Crystal  Space group  expt.  Functional  Result
gadolinium orthochromite (GdCrO$_{3}$)  Pnma, #62  optical gap = 3.21 eV (from a Tauc plot for a direct gap, at an unstated temperature, by diffuse reflectance, on a powder), band gap = 3.21 eV (powder, UV-Vis diffuse reflectance)  hybrid DFT (HSE06)  computed lowest direct bandgap 4.48 eV; computed E$_{g}$ (with SOC) 4.39 eV
clinosafflorite (cobalt diarsenide)  -  band gap = 0.35 eV (thermal gap, approximate)  hybrid DFT (HSE06)  computed lowest direct bandgap 0.40 eV
BaP$_{2}$Sn$_{2}$  R$\bar{3}$m, #166  -  hybrid DFT (HSE06)  computed lowest direct bandgap 0.22 eV; mass per unit volume 5.19 g/cc; decomposition energy (negative if stable) 31 meV atom⁻¹
LuMoO4  P2/c  -  hybrid DFT (HSE06)  computed lowest direct bandgap 1.81 eV; computed E$_{g}$ (with SOC) 1.64 eV; mass per unit volume 7.94 g/cc; decomposition energy (negative if stable) 22 meV atom⁻¹
CuMnRbS$_{2}$  Cmme, #67  -  hybrid DFT (HSE06)  computed lowest direct bandgap 2.96 eV
Cd3BeO4  Pmn21  -  hybrid DFT (HSE06)  computed lowest direct bandgap 1.84 eV
copper aluminium ditelluride (CuAlTe$_{2}$)  I$\bar{4}$2d, #122  band gap = 2.06 eV (chalcopyrite, 300 K), density = 5.5 g/cm³ (chalcopyrite)  hybrid DFT (HSE06)  computed lowest direct bandgap 2.22 eV; mass per unit volume 5.19 g/cc; decomposition energy (negative if stable) -71 meV atom⁻¹
CdS$_{4}$Zn$_{3}$  I$\bar{4}$2m, #121  Cd0.25Zn0.75S (alloy, P63mc): band gap = 3.2 eV (film, optical absorption)  hybrid DFT (HSE06)  computed lowest direct bandgap 2.99 eV
Li$_{7}$NbO$_{6}$  P1, #1  -  hybrid DFT (HSE06)  computed lowest direct bandgap 5.61 eV
BiRhS  P2$_{1}$3, #198  density = 9.88 g/cm³ (pyrite-type derivative, 298 K, X-ray density)  HSE06+D3  computed lowest direct bandgap 1.37 eV; mass per unit volume 10.30 g/cc; decomposition energy (negative if stable) -96 meV atom⁻¹
BaCaTe$_{4}$  P4/nbm, #125  -  hybrid DFT (HSE06)  computed lowest direct bandgap 1.51 eV; computed E$_{g}$ (with SOC) 0.82 eV; mass per unit volume 5.44 g/cc; decomposition energy (negative if stable) 24 meV atom⁻¹
Sr2AlSbO6  Fm-3m  -  hybrid DFT (HSE06)  computed lowest direct bandgap 4.24 eV; mass per unit volume 5.97 g/cc; decomposition energy (negative if stable) -3 meV atom⁻¹
CsNa2P  Pmmn  -  hybrid DFT (HSE06)  computed lowest direct bandgap 1.08 eV
O$_{14}$Pb$_{3}$TeV$_{2}$Zn$_{3}$  P321, #150  density = 6.343 g/cm³ (trigonal, X-ray density, X-ray diffraction)  hybrid DFT (HSE06)  computed lowest direct bandgap 4.85 eV; mass per unit volume 6.18 g/cc; decomposition energy (negative if stable) -27 meV atom⁻¹
AgCaO$_{4}$V  Pnma, #62  -  hybrid DFT (HSE06)  computed lowest direct bandgap 3.94 eV
aluminium monotelluride (AlTe)  R3m, #160  -  HSE06+D3  computed lowest direct bandgap 2.49 eV; mass per unit volume 4.38 g/cc; decomposition energy (negative if stable) 16 meV atom⁻¹